DFT results

* HfFe$_5$B$_2$ [Immm], substitutional manganese on the iron site (9-fold site), sublattice concentration 1/15: PBEsol+DMFT largest long-lived d-shell local moment in the paramagnetic state 1.565 Bohr magnetons, maximum short-time (τ = 0) d-shell moment 2.447 Bohr magnetons
* Pb$_7$S$_6$Se [R$\bar{3}$], neutral antisite selenium on the sulfur sublattice, 28-atom supercell, referenced to the pure elements: HSE06 formation energy 0.0 eV
* okayamalite (Ca$_2$B$_2$SiO$_7$): HSEsol calculated E$_g$ 7.6 eV
* GeSi$_4$(001) surface [I4$_1$/amd], H-terminated 6.8 Å slab: MS1 calculated direct band gap 2.145 eV
* AuBiOS [Cmme], Sn substituting for Bi, 1 in 8: r²SCAN mean density of states in a window of roughly ±0.4 eV centred on E$_F$ 0.138 states/eV per atom
* Cd$_3$Y$_3$Au$_2$Ag [P$\bar{6}$2m]: HSE06 volume per atom 23 Å^3/atom
* La$_3$NTeSe(110) surface [P2$_1$/m], slab thickness = 11.4 Å: LDA (remark: doubtful: it includes the strain energy of another functional's geometry) surface energy σ 0.8 J/m²
* CrFe$_2$Al [P4/mmm], neutral aluminum monovacancy, supercell of 32 atoms: r²SCAN (remark: doubtful) average outward movement of the atoms coordinating the defect site -0.026 Å, largest atomic shift in the host crystal 0.068 Å
* LaAlO$_3$(010) surface [C2/c], slab thickness = 9.8 Å: r²SCAN surface energy σ 1.2 J/m²
* Ta$_3$Ru [P4/mmm], substitutional iron on the ruthenium site, sublattice concentration 1/8: r²SCAN (remark: doubtful: it includes the strain energy of another functional's geometry) substitution energy E$_{sub}$ 1.3 eV
* NiAl$_6$ [P$\bar{1}$]: MACE-MPA-0 (machine-learned potential) volume per atom 16 Å^3/atom
* LiYbPb(11$\bar{2}$0) surface [P$\bar{6}$m2], slab thickness = 9.7 Å: SOGGA electron work function 3.5 eV
* Si$_3$CGe$_2$ [Cm], neutral silicon monovacancy (site 1 of 3), supercell of 36 atoms: HSE03 mean density of states in a window of roughly ±0.4 eV centred on E$_F$ 0.162 states/eV per atom
* Cu$_2$Te [C2/m]: r2SCAN+D3(BJ)-ATM mean density of states in a window of roughly ±0.4 eV centred on E$_F$ 0.225 states/eV per atom
* CaAuAl2 [Cmcm], (001) surface, 3.5 Å film: HSE06 mean density of states in a window of roughly ±0.2 eV centred on E$_F$ 0.635 states/eV per atom
* AsSe$_2$ [C2/m], isolated sheet, 2 layers thick: r2SCAN+rVV10 calculated E$_g$ 0.9 eV
* Sn$_5$Te$_6$ [C2/m]: r2SCAN+rVV10 mean density of states in a window of roughly ±0.4 eV centred on E$_F$ 0.482 states/eV per atom
* velikite (Cu$_2$HgSnS$_4$), substitutional germanium on the copper site, sublattice concentration 1/8: r²SCAN substitution energy E$_{sub}$ 2.2 eV
* Pt$_2$AgCu$_4$(11$\bar{2}$0) surface [R3m], slab thickness = 5.4 Å: r2SCAN+D3(BJ) mean density of states in a window of roughly ±0.2 eV centred on E$_F$ 0.346 states/eV per atom
* Nb$_6$WRh(100) surface [I4/mmm], slab thickness = 6.8 Å: PBEsol electron work function 4.5 eV
* PbTi$_3$O$_7$ [P2$_1$/m], substitutional lithium on the lead site, sublattice concentration 1/4: r²SCAN largest local magnetic moment (spin contribution) 0.200 Bohr magnetons
* Ba$_6$IrPt [R$\bar{3}$]: HISS mean density of states in a window of roughly ±0.2 eV centred on E$_F$ 0.815 states/eV per atom
* Zn7Al [C2/m], neutral Al vacancy, 32-atom cell: BLYP mean density of states in a window of roughly ±0.4 eV centred on E$_F$ 0.317 states/eV per atom
* CaY$_3$ [P6$_3$/mmc], substitutional hafnium on the calcium site, sublattice concentration 1/6: r²SCAN substitution energy E$_{sub}$ -0.2 eV
* Bi$_4$Al$_3$GaO$_{12}$ [P2]: HSE06 calculated E$_g$ 3.4 eV
* Nb$_2$Au [Fmmm]: PET-OMat-S (machine-learned potential) volume per atom 18 Å^3/atom
* Ti$_3$TaAl$_2$C$_2$ [P3m1]: PBEsol mean density of states in a window of roughly ±0.4 eV centred on E$_F$ 0.373 states/eV per atom
* HgZnSe$_2$ [I$\bar{4}$2d], substitutional indium on the mercury site, sublattice concentration 1/10: PBEsol substitution energy E$_{sub}$ -0.1 eV
* HfPt4S2Se8, Sb substituting for Se (site 6 of 8) in a sheet, 1 in 16: r²SCAN lattice constant a 3.676 Å, cell length b 15.70 Å, z$_{max}$ − z$_{min}$ of the atomic positions 3.367 Å, average distance from the dopant site to its 3 nearest neighbors 2.654 Å, change in the in-plane area per atom -0.500 %
* wurtzite InBi(11$\bar{2}$0) surface, slab thickness = 9.5 Å: WC ionization energy 4.3 eV
* Ga2TeSe [P63mc], under +0.8% of biaxial strain in the (0001) plane: rev-vdW-DF2 calculated widest gap in the density of states around E$_F$ 0.264 eV, calculated occupied-unoccupied gap 0.264 eV [measured: GaTe0.5Se0.5 (alloy, monoclinic, C2/m): band gap 1.8 eV (nanostructure, photoluminescence)]
* Y$_3$CoTe(110) surface [P2$_1$/m], slab thickness = 6.9 Å: r²SCAN (remark: doubtful: it includes the strain energy of another functional's geometry) surface energy σ 1.1 J/m²